According to PBE, NiAl (space group R-3m, #166) (starting model isostructural with CuPt) has an elastic tensor component C$_{13}$ of 85.02 GPa, an elastic tensor component C$_{33}$ of 323.3 GPa, an elastic tensor component C$_{44}$ of 62.93 GPa, a Poisson's ratio (Voigt–Reuss–Hill average) of 0.313, an aggregate compressional wave velocity V$_{P}$ of 6.300 km/s and a transverse acoustic velocity v$_{T}$ in polycrystalline form of 3.286 km/s. In the lab, NiAl (Pm-3m) shows a Poisson's ratio of 0.318 (ultrasonic pulse-echo). At the PBE+D3(BJ) level, MoSeTe (space group P63mc) shows an elastic tensor component C$_{13}$ of 15.60 GPa, an elastic tensor component C$_{33}$ of 72.17 GPa, an elastic tensor component C$_{44}$ of 27.35 GPa and a Poisson's ratio (Voigt–Reuss–Hill average) of 0.191. According to PBEsol, TiTaSi$_{2}$ (space group P4/mmm, #123) has an elastic tensor component C$_{13}$ of 44.55 GPa, an elastic tensor component C$_{33}$ of 357.8 GPa, an elastic tensor component C$_{44}$ of 17.28 GPa, a Poisson's ratio (Voigt–Reuss–Hill average) of 0.349, an aggregate compressional wave velocity V$_{P}$ of 5.430 km/s and a transverse acoustic velocity v$_{T}$ in polycrystalline form of 2.617 km/s. According to PBE, ZrWN (space group P3m1, #156) has an elastic tensor component C$_{13}$ of 167.7 GPa, an elastic tensor component C$_{33}$ of 414.0 GPa, an elastic tensor component C$_{44}$ of 104.7 GPa, a polarization-averaged intraband plasma energy of 4.865 eV, a free-carrier plasma energy in the ab plane of 4.680 eV and an intraband plasma frequency ω$_{p}$ (E ∥ c) of 5.215 eV. According to PBEsol, TaZrC$_{2}$ (space group R-3m, #166) (lattice fixed to that of TaNbC$_{2}$) has an elastic tensor component C$_{13}$ of 254.0 GPa, an elastic tensor component C$_{33}$ of 630.0 GPa, an elastic tensor component C$_{44}$ of 294.0 GPa, a Poisson's ratio (Voigt–Reuss–Hill average) of 0.238, an aggregate compressional wave velocity V$_{P}$ of 7.889 km/s and a transverse acoustic velocity v$_{T}$ in polycrystalline form of 4.628 km/s. At the PBE level, hcp Ru shows an elastic tensor component C$_{13}$ of 174.2 GPa, an elastic tensor component C$_{33}$ of 653.9 GPa, an elastic tensor component C$_{44}$ of 189.6 GPa, a Poisson's ratio (Voigt–Reuss–Hill average) of 0.240, an aggregate compressional wave velocity V$_{P}$ of 6.925 km/s and a transverse acoustic velocity v$_{T}$ in polycrystalline form of 4.049 km/s. When Ru (P63/mmc) is measured, the C13 is 168.2 GPa (hcp), the C33 is 624.2 GPa (hcp), the C44 is 189.2 GPa (hexagonal, single crystal, 293 K, ultrasonic), the Poisson's ratio is 0.25 (hcp), the longitudinal speed of sound is 6.75 km/s (single crystal) and the transverse speed of sound is 3740 m/s (hcp). At the PBE level, ordered Sc$_{0.5}$In$_{0.5}$N (space group R-3m, #166) shows an elastic tensor component C$_{13}$ of 88.84 GPa, an elastic tensor component C$_{33}$ of 339.5 GPa, an elastic tensor component C$_{44}$ of 76.90 GPa, a Poisson's ratio (Voigt–Reuss–Hill average) of 0.264, an aggregate compressional wave velocity V$_{P}$ of 7.024 km/s and a transverse acoustic velocity v$_{T}$ in polycrystalline form of 3.978 km/s. According to PBEsol, ZrN (space group P63/mmc) (on the lattice of TaN) has an elastic tensor component C$_{13}$ of 271.3 GPa, an elastic tensor component C$_{33}$ of 775.8 GPa, an elastic tensor component C$_{44}$ of 148.8 GPa, a Poisson's ratio (Voigt–Reuss–Hill average) of 0.319, an aggregate compressional wave velocity V$_{P}$ of 8.792 km/s and a transverse acoustic velocity v$_{T}$ in polycrystalline form of 4.529 km/s. Measurements on unstrained ZrN (Fm-3m) find a Poisson's ratio of 0.25. At the r²SCAN level, ordered Cd$_{0.25}$Hg$_{0.25}$Zn$_{0.5}$S (space group P3m1, #156) shows an elastic tensor component C$_{13}$ of 46.13 GPa, an elastic tensor component C$_{33}$ of 128.0 GPa, an elastic tensor component C$_{44}$ of 19.08 GPa, a Poisson's ratio (Voigt–Reuss–Hill average) of 0.346, an aggregate compressional wave velocity V$_{P}$ of 4.272 km/s and a transverse acoustic velocity v$_{T}$ in polycrystalline form of 2.072 km/s. According to PBE+U, La2PbTiO6 (space group R-3) has an elastic tensor component C$_{13}$ of 36.62 GPa, an elastic tensor component C$_{33}$ of 135.9 GPa, an elastic tensor component C$_{44}$ of 32.85 GPa, a Poisson's ratio (Voigt–Reuss–Hill average) of 0.302, an aggregate compressional wave velocity V$_{P}$ of 4.678 km/s and a transverse acoustic velocity v$_{T}$ in polycrystalline form of 2.490 km/s. According to LDA, Al$_{3}$PAs$_{2}$ (space group I-4m2, #119) has an elastic tensor component C$_{13}$ of 60.61 GPa, an elastic tensor component C$_{33}$ of 117.4 GPa, an elastic tensor component C$_{44}$ of 55.64 GPa, a Poisson's ratio (Voigt–Reuss–Hill average) of 0.273, a Vickers hardness H$_{V}$ from an empirical formula of 6.466 GPa and an aggregate compressional wave velocity V$_{P}$ of 6.403 km/s. According to PBEsol, Y$_{2}$ScAlO$_{6}$ (space group P-6m2, #187) has an elastic tensor component C$_{13}$ of 126.5 GPa, an elastic tensor component C$_{33}$ of 253.3 GPa, an elastic tensor component C$_{44}$ of 99.66 GPa, a Poisson's ratio (Voigt–Reuss–Hill average) of 0.305, an aggregate compressional wave velocity V$_{P}$ of 7.723 km/s and a transverse acoustic velocity v$_{T}$ in polycrystalline form of 4.090 km/s. At the GFN1-xTB (tight binding) level, W2Mo2Se7Te (space group P3m1) shows an elastic tensor component C$_{13}$ of 13.75 GPa, an elastic tensor component C$_{33}$ of 90.75 GPa, an elastic tensor component C$_{44}$ of 15.85 GPa and a Poisson's ratio (Voigt–Reuss–Hill average) of 0.221. According to PBE, Be2Cd2SeTe3 (space group R3m) has an elastic tensor component C$_{13}$ of 28.27 GPa, an elastic tensor component C$_{33}$ of 99.55 GPa, an elastic tensor component C$_{44}$ of 19.44 GPa, a Poisson's ratio (Voigt–Reuss–Hill average) of 0.293, an aggregate compressional wave velocity V$_{P}$ of 3.752 km/s and a transverse acoustic velocity v$_{T}$ in polycrystalline form of 2.031 km/s. According to rev-vdW-DF2, Al$_{2}$Sn (space group I4/mmm, #139) (remark: doubtful: it relaxed to a cell whose proportions differ from the given one's by over 8%) has an elastic tensor component C$_{13}$ of 43.54 GPa, an elastic tensor component C$_{33}$ of 59.63 GPa, an elastic tensor component C$_{44}$ of 6.41 GPa, a Poisson's ratio (Voigt–Reuss–Hill average) of 0.436, an aggregate compressional wave velocity V$_{P}$ of 3.625 km/s and a transverse acoustic velocity v$_{T}$ in polycrystalline form of 1.219 km/s. At the PBEsol+D3(BJ) level, ordered Cd$_{0.8}$Hg$_{0.2}$Se (space group I-4m2, #119) shows an elastic tensor component C$_{13}$ of 52.05 GPa, an elastic tensor component C$_{33}$ of 65.79 GPa, an elastic tensor component C$_{44}$ of 19.74 GPa, a Poisson's ratio (Voigt–Reuss–Hill average) of 0.392, an aggregate compressional wave velocity V$_{P}$ of 3.479 km/s and a transverse acoustic velocity v$_{T}$ in polycrystalline form of 1.469 km/s. According to PBE, CaMg$_{2}$Sb$_{2}$ (space group P-3m1, #164) has an elastic tensor component C$_{13}$ of 20.90 GPa, an elastic tensor component C$_{33}$ of 66.73 GPa, an elastic tensor component C$_{44}$ of 26.74 GPa, a Poisson's ratio (Voigt–Reuss–Hill average) of 0.233, an aggregate compressional wave velocity V$_{P}$ of 4.413 km/s and a transverse acoustic velocity v$_{T}$ in polycrystalline form of 2.603 km/s. Measurements on CaMg2Sb2 (P-3m1) find a longitudinal speed of sound of 4.33 km/s (polycrystal) and a transverse speed of sound of 2.716 km/s (polycrystal). According to LDA, Ti (space group P6/mmm) has an elastic tensor component C$_{13}$ of 66.56 GPa, an elastic tensor component C$_{33}$ of 264.7 GPa, an elastic tensor component C$_{44}$ of 53.42 GPa, a Poisson's ratio (Voigt–Reuss–Hill average) of 0.295, an aggregate compressional wave velocity V$_{P}$ of 6.425 km/s and a transverse acoustic velocity v$_{T}$ in polycrystalline form of 3.467 km/s. In the lab, Ti (P6/mmm) shows a C13 of 60.8 GPa (300 K, measured polycrystal stiffness), a C33 of 228.4 GPa (300 K, measured polycrystal stiffness) and a C44 of 70.5 GPa (300 K, measured polycrystal stiffness). In the lab, Ti (P63/mmc) shows a Poisson's ratio of 0.345 (polycrystal) and a transverse speed of sound of 3.11 km/s (polycrystal, 293 K). In the lab, Ti (phase not stated) shows a longitudinal speed of sound of 6070 m/s (polycrystal, 293 K, isotropic, unbounded solid). According to PBE, YAlN2 (space group P4/mmm) has an elastic tensor component C$_{13}$ of 98.79 GPa, an elastic tensor component C$_{33}$ of 334.2 GPa and an elastic tensor component C$_{44}$ of 144.6 GPa. According to PBEsol, SrGaGeH (space group P3m1, #156) has an elastic tensor component C$_{13}$ of 22.77 GPa, an elastic tensor component C$_{33}$ of 66.60 GPa, an elastic tensor component C$_{44}$ of 42.41 GPa, a Poisson's ratio (Voigt–Reuss–Hill average) of 0.180, an aggregate compressional wave velocity V$_{P}$ of 4.610 km/s and a transverse acoustic velocity v$_{T}$ in polycrystalline form of 2.879 km/s. At the PBE level, Fe$_{4}$Co$_{3}$Ni (space group I4/mmm, #139) shows an elastic tensor component C$_{13}$ of 173.0 GPa, an elastic tensor component C$_{33}$ of 217.5 GPa, an elastic tensor component C$_{44}$ of 129.4 GPa, a largest on-site spin moment of 2.790 μB, a Poisson's ratio (Voigt–Reuss–Hill average) of 0.345 and an aggregate compressional wave velocity V$_{P}$ of 5.777 km/s. At the WC level, AlGaB2As4 (space group P-42m) shows an elastic tensor component C$_{13}$ of 63.55 GPa, an elastic tensor component C$_{33}$ of 185.8 GPa, an elastic tensor component C$_{44}$ of 75.12 GPa, a Poisson's ratio (Voigt–Reuss–Hill average) of 0.232, a Vickers hardness H$_{V}$ from an empirical formula of 9.507 GPa and an aggregate compressional wave velocity V$_{P}$ of 6.121 km/s. According to vdW-DF-C09, Zn$_{2}$Sc$_{2}$S$_{5}$ (space group P-3m1, #164) has an elastic tensor component C$_{13}$ of 26.79 GPa, an elastic tensor component C$_{33}$ of 83.73 GPa, an elastic tensor component C$_{44}$ of 22.66 GPa and a Poisson's ratio (Voigt–Reuss–Hill average) of 0.256. According to vdW-DF-cx, PbHgTe$_{2}$ (space group R-3m, #166) has an elastic tensor component C$_{13}$ of 41.68 GPa, an elastic tensor component C$_{33}$ of 64.29 GPa, an elastic tensor component C$_{44}$ of 17.54 GPa, a Poisson's ratio (Voigt–Reuss–Hill average) of 0.365, an aggregate compressional wave velocity V$_{P}$ of 2.789 km/s and a transverse acoustic velocity v$_{T}$ in polycrystalline form of 1.286 km/s.